Computed values

crystal, space group, case, theory, remark, volume per atom [A^3/atom], lab value
hexagonal Sn, No. 194, -, DFT-PBEsol, -, 34.8, Sn (I41/amd): volume = 27.05 Å³/atom (diffraction)
orthorhombic Fe4STe3, No. 25, +2% (100) biaxial strain, PET-OMat-S (machine-learned potential), -, 22.5, -
Ge5SiN8, Pm, -1% biaxial strain in the (100) plane, DFT-PBEsol, -, 11.9, -
rhombohedral AlSb (aluminum antimonide), No. 166, pressurized to 8 GPa, DFT-PBEsol, -, 20.1, AlSb (F-43m) at ambient pressure: volume = 28.86 Å³/atom (diffraction)
trigonal InGaP2 (indium gallium phosphide), No. 156, -, DFT-PBEsol, -, 22.7, -
O2Ti-II, No. 60, -0.5% (010) biaxial strain, Buckingham (force field), -, 10.0, unstrained O2Ti (P42/mnm): volume = 10.40 Å³/atom (diffraction)
GdRu4Ga8, I4/mmm, +1.5% biaxial strain in the (001) plane, PET-OMat-S (machine-learned potential), -, 16.5, -
tetragonal intermetallic PtBi2, No. 139, -, PBE+D3(BJ), -, 24.2, PtBi2 (Pa-3): volume = 25.08 Å³/atom (diffraction)
Na3TlF6, Fm-3m, -, SevenNet-0 (machine-learned potential), -, 16.7, -
cubic intermetallic Cu2CoSn, No. 225, -, DFT-r2SCAN, doubtful, 13.7, -
NbRu4MoC6, P-6m2, -, MACE-MPA-0 (machine-learned potential), -, 10.1, -
NbW3Se8, Imm2, -1.5% uniaxial strain along [001], PBE+D3(BJ), -, 19.9, -
orthorhombic InAlSb2 (indium aluminum antimonide), No. 31, -, DFT-PBE, -, 33.3, -
antiperovskite CdNNi3, -, -, DFT-PBEsol, -, 11.0, volume = 11.40 Å³/atom (diffraction)
InAlO3, P63/mmc, -1.5% biaxial strain in the (0001) plane, DFT-r2SCAN, -, 10.7, -
CuAu-ordered AsGa2P, -, -, DFT-r2SCAN, -, 21.5, -